Calculated properties

Compound	Symmetry	System	Theory	Remark	Result	experiment
Al2 N7 Sc5	C2/m	-	SevenNet-l3i5 (machine-learned potential)	-	VRH shear modulus G 132.7 GPa; polycrystalline Young's modulus (Hill) 327.6 GPa; Voigt-Reuss-Hill Poisson ratio ν_VRH 0.235; longitudinal acoustic velocity (polycrystalline average) 9.606 km/s; transverse wave speed cT in a polycrystalline solid 5.657 km/s; Debye temperature (elastic) 844.9 K	-
HfNb4C2N3	R-3m	-	DFT-PBEsol	doubtful: it includes the strain energy of another functional's geometry	ΔEf -1.06 eV atom⁻¹	-
Cu1 Ga1 S2	P3m1	-4.5% biaxial strain in the (0001) plane, other dimensions held	DFT-PBE	-	mean nearest-neighbour (NN) spacing 2.222 angstrom; minimum distance from Cu to its nearest neighbors 2.226 angstrom; longest center-to-vertex distance in the Cu coordination polyhedron 2.247 angstrom	-
Hf1 O9 Sr3 Ti2	P4/mmm	+1.2% uniaxial strain along [001]	SevenNet-0 (machine-learned potential)	-	average volume per atom 13.0 Å³ per atom	-
B1 ZrN	-	-	DFT-PBEsol	-	bulk elastic modulus 271 GPa	bulk modulus = 216 GPa (single crystal, from measured single-crystal elastic constants)
ordered Ge0.25Si0.75O2	P321	-2% biaxial strain in the (0001) plane	DFT-PBEsol	-	cell length a 4.965 angstrom; unit cell dimension c 17.72 angstrom; D_calc 2.501 g/cm³; mean nearest-neighbour (NN) spacing 1.636 angstrom; minimum distance from O to its nearest neighbors 1.618 angstrom; strain perpendicular to the (0001) plane 0.541 %	-
2H-WSSe	P63mc	+1.8% shear strain between [0001] and [11-20]	DFT (LDA)	-	computed minimum direct band gap 1.773 eV	WSSe (alloy, P63/mmc): optical gap = 1.77 eV (1 layer, micro-photoluminescence peak)
LaHO2	P21/m	-1.5% biaxial strain in the (001) plane	PBE+D3	-	computed E_gap 4.12 eV	-